Simulation summary

DFT (LDA) gives MoCd6 [Fm-3m] (remark: doubtful) a density of states within about 0.2 eV of the Fermi level of 0.689 states/eV per atom and a largest spin moment on one atom of 0.000 μB.
DFT (PBEsol) predicts that V2Cr2Al5 [Immm] (-1% biaxial strain in the (001) plane) has a lattice constant a of 3.657 Å, a lattice constant b of 8.032 Å, a lattice constant c of 8.325 Å, a density of 4.629 g/cm³, a mean distance to the nearest neighbour of 2.573 Å and a shortest distance from V to its first shell of neighbours of 2.430 Å.
rev-vdW-DF2 predicts that GeS [Imma] has a density of states within about 0.2 eV of the Fermi level of 0.084 states/eV per atom.
HSE06+D3(BJ) predicts that C12H12O4 [C2/m] (at 4.5 GPa) has a volume of 7.3 Å³ per atom. In experiments on C12H12O4 (C2/m) at ambient pressure, the volume is 9.20 Å³/atom (293 K, diffraction).
MACE-MPA-0 (machine-learned potential) predicts that Ba2Zn2As2O [I4/mmm] has a shear modulus (Hill average) of 18.81 GPa, a Young's modulus (Hill average) of 47.41 GPa, an elastic constant C11 of 66.20 GPa, an elastic constant C12 of 52.69 GPa, an elastic constant C13 of 13.23 GPa and an elastic constant C33 of 38.18 GPa.
DFT (r2SCAN) gives Nb3C4 [Immm] (lattice parameters set to Nb3B4 values) an elastic Debye temperature of 559.0 K.
DFT (PBEsol) predicts that BaCaNH [P63mc] (uniaxial [0001] strain of +2.4%) has a calculated band gap of 1.78 eV.
DFT (PBEsol) gives V2PdLi [P4/mmm] (remark: doubtful) a mean Fermi velocity of 3.156 10⁵ m/s.